Calculated properties

Crystal, Symmetry, Case, observed, Method, Remark, Result
IrTi5, Cmmm, -, -, PET-OMat-S (machine-learned potential), -, volume per atom 16.1 Å³ per atom
AlPt4, I4/m, -, -, hybrid DFT (HSE06), -, computed band gap 0.00 eV
Nb3Mo2WB6, C2, -, -, hybrid DFT (HSE06), -, volume per atom 10.7 Å³ per atom
K4SiGeP4, I222, -, -, DFT (r2SCAN), -, a 6.216 angstrom; b lattice parameter 6.871 angstrom; c-axis lattice parameter 13.02 angstrom; crystal density 2.276 g/cm³; mean nearest-neighbour (NN) spacing 2.711 angstrom; shortest Ge nearest-neighbour distance 2.347 angstrom
Al2AsBi, I-42d, -, -, hybrid DFT (HSE06), -, formation enthalpy -0.30 eV per atom
SnMg2GeSe6, R3, -, -, DFT (PBEsol), -, DOS within ~0.2 eV of E_F 0.103 states/eV per atom
MgSrSi, Pnma, -, -, hybrid DFT (HSE06), -, volume per atom 25.3 Å³ per atom
Cr3Sr2As2O2, I-4m2, at 4 GPa, -, DFT (PBEsol), -, magnetic moment per atom 0.35 μ_B/atom
PdAuSb, P213, -, -, DFT (PBEsol), -, volume per atom 20.4 Å³ per atom
BiNiRbF6, P3, -, -, DFT (r2SCAN), -, volume per atom 17.2 Å³ per atom
Au8TiZrSc2, I4/mmm, -, -, DFT (PBEsol), -, compression modulus 156 GPa
SiSn, Pmma, at 8 GPa, -, DFT (r2SCAN), -, volume per atom 24.4 Å³ per atom
L12 Pd3Fe, Pm-3m, +3% biaxial strain in the (110) plane, "unstrained Pd3Fe (ordered AuCu3 type, Pm-3m): ordered moment 2.73 μB (for Fe)", hybrid DFT (HSE06), -, DOS within ~0.2 eV of E_F 0.353 states/eV per atom; electron spin polarization in an energy window around E_F -34.43 %; max. atomic spin moment m_s 3.871 μ_B; strain energy per atom 21.77 meV/atom; mean in-plane stress (negative in compression) 7.984 GPa
CoBi2O6, P-31m, +1.6% uniaxial strain along [0001], -, DFT (r2SCAN), doubtful: two programs disagree under PBEsol, a 5.435 angstrom; c-axis lattice parameter 4.457 angstrom; mean nearest-neighbour (NN) spacing 2.126 angstrom; shortest O nearest-neighbour distance 2.125 angstrom; longest center-to-vertex distance in the O coordination polyhedron 2.130 angstrom; average strain perpendicular to the loading direction -0.345 %
ordered Cs1.5Rb0.5Se, P-4m2, on the lattice of Cs3RbTe2, -, DFT (PBEsol), -, computed smallest valence-to-conduction band gap at the same k-point 1.538 eV
CoRuSrAs2, I-4m2, -, -, DFT (PBEsol), -, C33 94.30 GPa; C44 34.06 GPa; direction-averaged Drude plasma frequency 3.314 eV; ab-plane unscreened plasma frequency 3.489 eV; c-axis Drude plasma frequency 2.932 eV; directionally averaged resistivity–mean free path product 19.52 10⁻¹⁶ Ω m²
SnGe, P-3m1, +1.6% biaxial strain in the (0001) plane, -, hybrid DFT (HSE06), -, DOS within ~0.2 eV of E_F 0.111 states/eV per atom
In3MgBa, I4mm, -, -, PET-OMAD-S (machine-learned potential), -, lowest zone-center optical phonon frequency (negative if imaginary) 43.63 cm⁻¹
Li2B2STe2Se, C2, -, -, hybrid DFT (HSE06), -, computed smallest valence-to-conduction band gap at the same k-point 2.315 eV
SnCoSi, P21/m, -, -, DFT (PBEsol), -, DOS within ~0.2 eV of E_F 0.360 states/eV per atom; Voigt–Reuss–Hill shear modulus 46.52 GPa; Hill-averaged Young's modulus 124.1 GPa; direction-averaged Drude plasma frequency 4.149 eV; directionally averaged resistivity–mean free path product 16.59 10⁻¹⁶ Ω m²; polycrystalline Poisson's ratio ν (Hill average) 0.333
Li2SrSiO4, I-42m, -, -, optB88-vdW, -, formation enthalpy -2.95 eV per atom
BiPb4Au4Sb3, P-43m, -, -, DFT (r2SCAN), -, crystal density 10.93 g/cm³; mean nearest-neighbour (NN) spacing 2.981 angstrom; a 6.930 angstrom; mean separation ⟨d⟩ between antimony and its 4 closest neighbors 2.981 angstrom; mean separation ⟨d⟩ between bismuth and its 4 closest neighbors 3.061 angstrom
InScSe2, P63/mmc, -1% biaxial strain in the (0001) plane, -, DFT (r2SCAN), -, strain energy per atom 1.489 meV/atom; mean in-plane stress (negative in compression) -0.956 GPa
zinc-blende BiGa, -, -, -, PET-OMAD-S (machine-learned potential), -, volume per atom 31.6 Å³ per atom
Mg3Te2S, Cc, +0.75% biaxial strain in the (001) plane, -, hybrid DFT (HSE06), -, computed band gap 3.08 eV
La4Ba2SO7, R3m, +1.5% biaxial strain in the (0001) plane, -, DFT (PBEsol), -, lowest zone-center optical phonon frequency (negative if imaginary) 51.23 cm⁻¹
ordered ReS1.25Se0.75, P3m1, -, -, HSE06+D3(BJ), -, computed band gap 0.00 eV
TaMgN2, R-3m, -, -, WC, -, DOS within ~0.4 eV of E_F 0.277 states/eV per atom
InAuPtCa, R3m, -, -, r2SCAN+SOC, -, DOS within ~0.2 eV of E_F 0.405 states/eV per atom; Fermi velocity averaged over the Fermi surface 7.778 10⁵ m/s
V2Ba3O8, R-3m, -, -, DFT (PBEsol), -, lowest zone-center optical phonon frequency (negative if imaginary) 29.13 cm⁻¹
GeSi6C, R3m, -, -, DFT (r2SCAN), -, DOS within ~0.2 eV of E_F 0.038 states/eV per atom
VHf2Se4Te2, P3m1, -, -, rVV10, -, C13 12.73 GPa; C33 43.08 GPa; C44 11.66 GPa; max. atomic spin moment m_s 1.373 μ_B; polycrystalline Poisson's ratio ν (Hill average) 0.263